First-principles data

RuRhP2 (space group P2_1/m); DFT (r2SCAN); magnetization M: 0.0 μB per atom
K5Br7 (space group C2/m); the Bethe-Salpeter equation (on r2SCAN's bands); BSE binding energy of the lowest singlet exciton: 1.797 eV; exciton singlet–triplet splitting: 602.6 meV
HNO3 (space group Cmc2_1); the Bethe-Salpeter equation for an X-ray absorption spectrum (on r2SCAN's bands); Bethe–Salpeter N 1s photoabsorption cross section at the lowest-energy peak: 7.287 Mb
AgO (silver(I,III) oxide) (space group Cccm); DFT (r2SCAN); average volume per atom: 13 Å³ per atom [measured: AgO (C2/c): volume = 13.31 Å³/atom (diffraction)]
AgHgGaSe3 (space group C2221); DFT (r2SCAN); formation enthalpy: -0.4 eV per atom
CaTb4Si3O13 (space group P6_3); r2SCAN, of the electrons alone, at long wavelengths; refractive index: 1.851; linear birefringence: 0.010
(HF)(NF3) (space group P2_1); r2SCAN+D4; volumetric mass density: 2.02 g/cm³; formation energy with respect to competing phases: 8 meV/atom
CoNi2Be2Si2 (space group R-3m); DFT (r2SCAN); formation enthalpy: -0.5 eV per atom
ZrNbSi (space group Pnma); DFT (r2SCAN); formation enthalpy: -0.8 eV per atom
BeGeN2 (space group Pmc2_1); hybrid DFT (HSE06); theoretical minimum direct band gap: 4.86 eV; volumetric mass density: 4.99 g/cm³; formation energy with respect to competing phases: -152 meV/atom [measured: band gap = 4.9 eV (powder, diffuse reflectance)]
MgAl2As2S4 (space group P-3m1); optB86b-vdW; magnetization M: 0.0 μB per atom
Zr2HS3Br3 (space group Cm); r2SCAN+rVV10; volumetric mass density: 3.78 g/cm³; formation energy with respect to competing phases: 44 meV/atom; cohesive energy: 4.50 eV per atom
Ca2AcAsO6 (space group R3); DFT (PBEsol); magnetization M: 0.0 μB per atom
AgFe2GaTe4 (space group I-42m); r2SCAN+rVV10; magnetization M: 0.0 μB per atom
LaRhGe3 (space group I4mm); DFT (r2SCAN); magnetization M: 0.0 μB per atom
RbNaSiO3 (space group Aea2); DFT (r2SCAN); hydrostatic charge constant (d_h): 6.0 pC/N; lowest eigenvalue of the piezoelectric strain tensor d_3jk (field along polar axis 3): -2.8 pC/N; maximum shear piezoelectric coefficient: 10.4 pC/N; largest squared coupling factor of the thickness-shear mode: 2.8 %
half-Heusler ZrIrAs; PET-OMAD, Reuss's bound at 300 K (on a structure that the potential relaxed and DFT didn't); MLFF Reuss bound on the bulk modulus at T = 300 K: 163 GPa
TlSc2Ga3O9 (space group P6_3cm); DFT (r2SCAN); average volume per atom: 11 Å³ per atom
BaS2 (barium disulfide) (space group C2/c); the Bethe-Salpeter equation (on r2SCAN's bands); BSE binding energy of the lowest singlet exciton: 0.500 eV; energy of the first bright exciton relative to the lowest singlet exciton: 0.000 meV; energy spacing from the lowest singlet exciton (S_1) to the first nondark one: 0.000 meV; total oscillator strength of the lowest bright exciton: 0.16 per nm³; oscillator strength f of the lowest-energy bright exciton, maximized over light polarization: 0.5 per nm³; exciton singlet–triplet splitting: 479.5 meV
ordered LiBa0.5Sr0.5N (space group P-3m1); DFT (r2SCAN); electronic contribution to the dielectric constant: 6.92
Y2O2(CO3) (yttrium oxycarbonate) (space group Cmcm); r2SCAN+D4; volumetric mass density: 4.65 g/cm³
Sc2Zn3Ge (space group R-3m); DFT (PBEsol); formation enthalpy: -0.5 eV per atom
ordered K0.5Li0.5NbO3 (space group R3); G0W0 from r2SCAN (with r2SCAN's spin-orbit coupling added); theoretical E_g^dir (G0W0+SOC): 4.60 eV; theoretical offset of the smallest direct gap above the band gap in G0W0 with SOC: 0.03 eV
NaZr2Se3Br3 (space group P31m); r2SCAN+rVV10; average volume per atom: 28 Å³ per atom